Simulation summary

Compound  Space group  System  expt.  Method  Remark  Result
MnSnSr2O6  P-3m1  -  -  CHGNet 0.3.0 (machine-learned potential)  not the ground state  atomic volume 14.6 Å³ per atom
Ti2LiLaO6  P4/mmm  -  -  DFT (PBE)  -  isotropic shear modulus μ (Hill approximation) 85.47 GPa; Young's modulus (Voigt–Reuss–Hill average) 221.3 GPa; c11 321.5 GPa; c12 88.59 GPa; c13 123.4 GPa
BaNCTeCl  P2_1/m  -1.2% equibiaxial strain in (100)  -  PET-OMat-S (machine-learned potential)  -  atomic volume 27.9 Å³ per atom
Mg2AsI  P3m1  -  -  r2SCAN0  -  calculated direct band gap 3.509 eV
α-cristobalite GeO2  P4_12_12  -  GeO2 (P42/mnm): volume 9.20 Å³/atom (diffraction)  PBE+D3(BJ)  -  atomic volume 14.6 Å³ per atom
PbHfSr2O6  P4/mmm  -  -  SevenNet-l3i5 (machine-learned potential)  -  c44 56.04 GPa
rocksalt TiN  Fm-3m  -4.5% equibiaxial strain in (001)  -  DFT-LDA  -  DOS near EF (about ±0.2 eV) 0.356 states/eV per atom; average band velocity magnitude at EF 7.929 10⁵ m/s; strain energy per atom 108.5 meV per atom; mean biaxial stress (tension positive) -46.21 GPa
Zn5Se4Te  I-4m2  +2% equibiaxial strain in (100)  -  PBE+D3(BJ)  -  calculated electronic band gap 0.74 eV
TlGaAs2  P4/mmm  -  -  PET-MAD-S 1.6 (machine-learned potential)  -  lowest zone-center optical phonon frequency (negative if imaginary) -29.03 cm-1
Se  P3_121  -  volume 27.26 Å³/atom (diffraction)  SevenNet-l3i5+D3(BJ) (machine-learned potential)  -  atomic volume 25.3 Å³ per atom
WMo3S8  Imm2  +0.75% [001] uniaxial strain  -  PBE+D3(BJ)  -  direction-averaged hole mass mh (harmonic mean) 0.684 m_0; strain energy per atom 0.612 meV per atom; uniaxial stress (+ tensile, − compressive) 1.638 GPa
black As  -  at 0.5 gigapascals  -  r2SCAN+rVV10  doubtful: it relaxed to a cell whose proportions differ from the given one's by over 8%  lowest zone-center optical phonon frequency (negative if imaginary) 51.15 cm-1
Nb2Ru2ZrN5  Imm2  -  -  DFT (PBE)  -  enthalpy of formation -0.49 eV/atom
Mg2SiO4  Fd-3m  -1.6% uniaxial strain along [110]  unstrained Mg2SiO4 (Fd-3m): volume 9.36 Å³/atom (diffraction)  MACE-MPA-0+D3(BJ) (machine-learned potential)  -  atomic volume 9.4 Å³ per atom
Co2GeSi  P2_1  -  -  HSEsol  -  calculated electronic band gap 0.00 eV
Pb2NbTiO6  P4/mmm  +3% uniaxial strain along [110], other dimensions held  -  DFT (PBE)  -  total magnetic moment per atom 0.00 μB/atom
CdPbH4  P4/mmm  -  -  AM05  -  atomic volume 12.2 Å³ per atom
wurtzite ZnTe  P6_3mc  -  ZnTe (P63mc): band gap 2.3 eV (nanostructure, micro-photoluminescence of single nanowires at room temperature)  GW (G0W0 from PBE)  -  calculated direct band gap 2.285 eV
rhombohedral AlLaO3  R-3c  -  -  DFT (PBE)  -  energy per atom referenced to the Pm-3m structure -6.95 meV per atom
MnFeCo3Pt3  P4mm  -  -  PET-OMat-S (machine-learned potential)  -  enthalpy of formation -0.13 eV/atom
AgNa4F3Br2  Immm  -2% [010] uniaxial strain  -  DFT (PBEsol)  -  strain energy per atom 1.105 meV per atom; uniaxial stress (+ tensile, − compressive) -1.000 GPa
BiInAg  Imm2  -2% [010] uniaxial strain  -  r2SCAN meta-GGA  doubtful  strain energy per atom 0.919 meV per atom
MgZnO2  P3m1  -3% uniaxial strain along [0001], other dimensions held  -  PBE+D3(BJ)  -  strain energy per atom 6.222 meV per atom; uniaxial stress (+ tensile, − compressive) -4.908 GPa
PbHgSe2  P3m1  -  -  PET-MAD-S 1.6 (machine-learned potential)  -  enthalpy of formation -0.34 eV/atom